Computed values

PET-OMAD-S (machine-learned potential) gives rock-salt cesium fluoride (#225) a volume per atom of 26 Å3/atom. In the lab, it shows a volume of 27.11 Å³/atom (diffraction).
PET-MAD-S 1.6 (machine-learned potential) gives TaMo2CN2 (#187) a volume per atom of 10 Å3/atom.
PBE+D3(BJ) predicts that lithium fluoride (LiF) (#225) (6 GPa) has a volume per atom of 7 Å3/atom. In the lab, LiF (Fm-3m) at ambient pressure shows a volume of 8.17 Å³/atom (diffraction).
rigid-ion Morse (force field) gives MgO (Fm-3m) (+2% biaxial strain in the (111) plane) a volume per atom of 10 Å3/atom. Measurements on unstrained MgO (Fm-3m) find a volume of 9.34 Å³/atom (diffraction).
optB86b-vdW gives RuNi (R-3m) a volume per atom of 12 Å3/atom.
rigid-ion Morse (force field) predicts that SrMgO2 (#123) has a volume per atom of 14 Å3/atom.
PET-MAD-S 1.6+D3(BJ) (machine-learned potential) predicts that NiSi3P4 (#121) (+2% biaxial strain parallel to (001)) has a volume per atom of 17 Å3/atom. Experiment gives unstrained NiSi3P4 (I-42m) a volume of 17.22 Å³/atom (diffraction).
DFT (LDA) gives rutile MgF2 (P42/mnm) a volume per atom of 11 Å3/atom. In experiments on it, the volume is 10.88 Å³/atom (diffraction).
DFT (r2SCAN) predicts that LaIrSi3 (#107) (+1% biaxial strain parallel to (001)) has a volume per atom of 18 Å3/atom. Experimentally, unstrained LaIrSi3 (I4mm) has a volume of 17.99 Å³/atom (diffraction).
PET-OMAD-S (machine-learned potential) gives Ti2Cd (I4/mmm) a volume per atom of 18 Å3/atom. Experiment gives Ti2Cd (I4/mmm) a volume of 18.36 Å³/atom (diffraction).
Stillinger-Weber (force field) predicts that sphalerite (zinc sulfide) (-1.5% biaxial strain parallel to (001)) has a volume per atom of 20 Å3/atom. Experimentally, unstrained ZnS (F-43m) has a volume of 19.09 Å³/atom (diffraction).
PET-OMat-S (machine-learned potential) gives TiWC (#156) a volume per atom of 13 Å3/atom.
DFT (r2SCAN) gives 2H-Si0.5Ge0.5 (-2.4% biaxial strain parallel to (0001)) a volume per atom of 20 Å3/atom.
PET-OMAD-S (machine-learned potential) gives AlBAs2 (#115) a volume per atom of 18 Å3/atom.
DFT-PBEsol gives α-titanium (#194) (-1.6% biaxial strain parallel to (0001)) a volume per atom of 16 Å3/atom. When unstrained Ti (P63/mmc) is measured, the volume is 17.64 Å³/atom (diffraction).
DFT (r2SCAN) gives antiperovskite Sc3InC (Pm-3m) a volume per atom of 19 Å3/atom.
rev-vdW-DF2 predicts that ordered CdS0.5Se0.5 (#115) (-1% strain applied along the [001] axis) has a volume per atom of 28 Å3/atom.
DFT-PBEsol predicts that rock-salt tin antimonide has a volume per atom of 28 Å3/atom. Measurements on it find a volume of 28.79 Å³/atom (diffraction).
DFT-PBEsol predicts that α-scandium (3 GPa) has a volume per atom of 23 Å3/atom. Measurements on Sc (P63/mmc) at ambient pressure find a volume of 25.00 Å³/atom (diffraction).
SevenNet-l3i5+D3(BJ) (machine-learned potential) gives cubic zinc telluride (1.5 GPa) a volume per atom of 28 Å3/atom. Experiment gives ZnTe (F-43m) at ambient pressure a volume of 28.08 Å³/atom (diffraction).
DFT-PBEsol predicts that rhombohedral barium titanate (+1.5% strain applied along the [0001] axis) has a volume per atom of 13 Å3/atom. In the lab, unstrained BaTiO3 (R3m) shows a volume of 12.85 Å³/atom (diffraction).
PET-OMAD-S (machine-learned potential) predicts that VAlB (Cmcm) has a volume per atom of 11 Å3/atom.
DFT (LDA) predicts that B2 nickel monoaluminide (#221) has a volume per atom of 11 Å3/atom. In experiments on it, the volume is 11.96 Å³/atom (diffraction).
DFT (r2SCAN) gives Zr2HfN3 (P-3m1) a volume per atom of 12 Å3/atom.